We ran r2SCAN, against HSE06's band edges on a copper interstitial defect (Cuᵢ) in n = 3 Ruddlesden-Popper Ca₄Ti₃O₁₀ and found that its min(ET − EV, EC − ET) for the deepest defect level is 1.64 eV.

We ran hybrid DFT (HSE06) on AgZnBeAlTe4 (space group Pc) and found that its computed E_gap is 2.58 eV.

When C11b Zr₂Pd is calculated with DFT (r2SCAN), the K0 is 130 GPa.

We ran DFT (r2SCAN) on VNi₂Bi (space group I4/mmm) and found that its magnetization M is 0.00 μB per atom.

We ran r2SCAN+rVV10 on KB₅C (space group P3₁) and found that its density is 2.51 g/cm³, its ΔE vs. competing phases is 20 meV per atom and its cohesive energy of the solid is 5.91 eV per atom.

When Sc₅Si₃ (space group P6₃/mcm) is calculated with DFT (r2SCAN), the K0 is 92 GPa.

When ScMgV₂Al₃ (space group P6̄m2) is calculated with DFT (r2SCAN), the cell volume per atom is 17.1 Å^3/atom.

When the (110) surface of Ru5Al8 (space group I4/mmm) (slab: large) is calculated with DFT (r2SCAN), the adsorption energy E_ads of F at the r2SCAN level is -1.02 eV.

When ScTiSb (space group Pnma) is calculated with r2SCAN+rVV10, the cell volume per atom is 21.0 Å^3/atom.

We ran r2SCAN+rVV10 on K₂Ba₃Ag₁₈ (space group R3̄m) and found that its enthalpy of formation is -0.08 eV per atom.

We ran hybrid DFT (HSE06) on LiCuAl₂S₄ (space group Pc) and found that its computed lowest direct bandgap is 3.97 eV.

We ran DFT (r2SCAN) on Ba₃Ni₁₇Ga₁₀ (space group P3̄m1) and found that its magnetization M is 0.00 μB per atom.

We ran DFT (r2SCAN) on Li3CaLuSiN4 (space group P21/m) and found that its enthalpy of formation is -1.24 eV per atom.

We ran DFT (r2SCAN) on Cs₂Rb₂BaSrTh₂O₈ (space group P2) and found that its magnetization M is 0.00 μB per atom.

We ran r2SCAN+rVV10 on Fe₂Ga₂S₅ (space group P6₃/mmc) and found that its density is 4.03 g/cm³, its ΔE vs. competing phases is 41 meV per atom, its cohesive energy of the solid is 4.14 eV per atom and its total DOS at the Fermi energy is 0.56 per eV per atom.

We ran r2SCAN+U on Ni37Os2O40 (space group P1) and found that its G is 99 GPa and its E-modulus is 257 GPa.

When the (001) surface of CrSn4O11 (space group P-1) is calculated with r2SCAN+rVV10, the ionisation energy I at the semilocal level is 8.50 eV and the semilocal electron affinity χ = E_vac − EC is 6.58 eV.

We ran r2SCAN+rVV10 on a neutral Cd vacancy in Cd16TeS15 (space group Im-3m) and found that its vacancy-induced Δμ_tot is 0.00 Bohr magnetons.

We ran DFT (r2SCAN) on YMg₁₅ (space group P3m1) and found that its cell volume per atom is 23.4 Å^3/atom.

We ran r2SCAN+rVV10 on ordered In₀.₈₇₅Al₀.₁₂₅Sb (space group F4̄3m) and found that its enthalpy of formation is -0.20 eV per atom.

When AgGaP₂S₆ (space group P2₁) is calculated with r2SCAN+rVV10, the G is 17 GPa and the E-modulus is 45 GPa.

When CdI2-type platinic oxide is calculated with r2SCAN+rVV10, the cell volume per atom is 11.3 Å^3/atom.

We ran DFT (r2SCAN) on the (102) surface of ZnRuN2 (space group I-42d) and found that its surface energy is 1.21 J m-2.

We ran a hybrid's calculation of manganese's light (HSE06 ΔSCF on r2SCAN+U's structure, scaled to measurement) on Mg₂HfO₄ (space group P4₁22) and found that its luminescence energy of divalent manganese is 2.42 eV.